Calculated properties

DFT (PBEsol) run on rhombohedral Cd3Se5Zn2 (space group No. 160), +0.5% biaxial strain in the (11-20) plane finished: calculated E_gap = 0.5 eV; vs measured: Cd0.6Zn0.4Se (alloy, hexagonal wurtzite, P63mc): band gap 2.2 eV (film, 300 K, optical transmission)
DFT (PBEsol) run on rhombohedral Na2O11Sb4 (space group No. 167) finished: calculated E_gap = 0.9 eV
DFT (PBE) run on RbCdF3 (space group Pm-3m) finished: calculated E_gap = 3.1 eV
SCAN run on monoclinic Ge6SeTe5 (space group No. 8), -1% biaxial strain in the (001) plane finished: calculated E_gap = 0.4 eV
DFT-LDA run on monoclinic HfO4Zr (space group No. 11), -1% uniaxial strain along [100] finished: calculated E_gap = 4.0 eV
HSE06@PBE run on B-O5Ta2, +2.25% shear strain between [001] and [010] finished: calculated E_gap = 5.0 eV; vs measured: unstrained O5Ta2 (phase not stated): band gap 4.2 eV (300 K)
r2SCAN meta-GGA run on trigonal O2Sn (space group No. 154) finished: calculated E_gap = 2.3 eV; vs measured: O2Sn (rutile, P42/mnm): band gap 3.8 eV (powder, UV-vis-NIR diffuse reflectance)
DFT (PBE) run on tetragonal Co3Fe5Pt2 (space group No. 123) finished: calculated E_gap = 0.0 eV
HSE06@PBE run on rock salt BrTl (space group No. 225), -1.2% uniaxial strain along [001] finished: calculated E_gap = 2.5 eV; vs measured: unstrained BrTl (CsCl type, Pm-3m): band gap 2.68 eV (indirect)
GLLB-SC run on cubic C4SiSn3 (space group No. 215), -1.2% biaxial strain in the (001) plane finished: calculated E_gap = 2.4 eV
r2SCAN meta-GGA run on rhombohedral MoSTe (space group No. 160) finished: calculated E_gap = 0.4 eV
DFT (PBEsol) run on TiWAl6 (space group Cmmm) finished: calculated E_gap = 0.0 eV